Calculated properties

TiO2 [P42/mnm, #136], with the lattice vectors of HfO2 | r2SCAN | calculated VBM–CBM gap: 1.85 eV [experiment: unstrained TiO2 (rutile, P42/mnm): band gap = 3.0 eV]
NbGa3 [I4/mmm] | MACE-MPA-0 (machine-learned potential) | atomic volume: 15.8 A^3/atom [experiment: volume = 15.69 Å³/atom (diffraction)]
AlCuCo2 [P4/mmm, #123] | revPBE (remark: doubtful: it includes the strain energy of another functional's geometry) | heat of formation: -0.10 eV atom⁻¹
BiSb3Se4Te2, sheet, -1.6% biaxial strain in its plane | PBE | average distance from each atom to its closest neighbor: 2.844 angstrom | thickness between the outermost atoms: 7.375 angstrom | shortest bond length from Sb to its first coordination sphere: 2.707 angstrom | longest Sb bond length in the first coordination shell: 3.133 angstrom
NbFeLiO4 [Imma, #74], ε_[100] = -2.4%, uniaxial | LDA | magnetic moment per atom: 0.57 Bohr magnetons per atom
YScN2 [P2/m, #10] | PBEsol | avg. NN distance at the Y site (6 neighbors): 2.371 angstrom
ZrCoN2Cl [F222, #22], +3.6% (001) biaxial strain, out-of-plane dimension fixed | PBEsol | density of states within about 0.4 eV of the Fermi energy: 0.574 states/eV per atom | largest single-site spin moment (m_max): 1.871 μ_B | average in-plane normal stress (+ tensile, − compressive): 7.302 GPa
rutile FeF2 [P42/mnm] | mBJ | conduction-band effective mass: 3.07 m_0
Nb2Co3Ag [R-3m] | optB88-vdW | magnetic moment per atom: 0.69 Bohr magnetons per atom
SiPd [F-43m] | RPBE | density of states within about 0.2 eV of the Fermi energy: 0.463 states/eV per atom | average vF: 9.326 10⁵ m/s
AlCrHfC [P63mc, #186] | PET-OMat-S (machine-learned potential) | bulk modulus: 142 GPa
Tl3AsSe3 [R3m, #160], at 3 GPa | HSE06@PBE | calculated minimum direct band gap: 0.633 eV [experiment: Tl3AsSe3 (R3m) at ambient pressure: band gap = 1.3 eV]
TiSe2, ultrathin sheet, with the lattice vectors of SnSe2 | LDA | electron affinity χ: 5.55 eV
InBNAs [R3m, #160] | PBEsol | atomic volume: 14.8 A^3/atom
TaHfC2 [R-3m, #166] | PET-OMat-S (machine-learned potential) | atomic volume: 11.8 A^3/atom
VFeS2Se2 [P-6m2, #187] | optB88-vdW | magnetic moment per atom: 0.34 Bohr magnetons per atom
SbB3N4 [Pmm2, #25] | GFN1-xTB (tight binding) | atomic volume: 13.4 A^3/atom
Si2C3 [I-4m2, #119], ε_[001] = -2.4%, uniaxial | Tersoff (force field) | atomic volume: 9.2 A^3/atom
wurtzite BeTe [P63mc] | rSCAN | calculated VBM–CBM gap: 2.50 eV [experiment: BeTe (zincblende, F-43m): band gap = 2.7 eV]
hexagonal-diamond Ge, (0001) biaxial strain, ε = -2.4% | PBEsol | lowest zone-center optical phonon frequency (negative if imaginary): 49.96 cm⁻¹
Mg2ZrGeO6 [R3] | r2SCAN | conduction-band effective mass: 0.81 m_0
Co7Mo3Nb2Ta [R3m, #160] | PBE | density of states within about 0.4 eV of the Fermi energy: 1.252 states/eV per atom | near-EF spin polarization: -1.48 % | largest single-site spin moment (m_max): 0.369 μ_B
BeMgCl4, ultrathin sheet | PBE | valence band maximum below the vacuum level: 7.96 eV
C14 ScFe2 [P63/mmc], +2% biaxial strain in the (0001) plane, other dimensions held | PBEsol | average distance from each atom to its closest neighbor: 2.583 angstrom | shortest bond length from Sc to its first coordination sphere: 2.852 angstrom | longest Sc bond length in the first coordination shell: 3.014 angstrom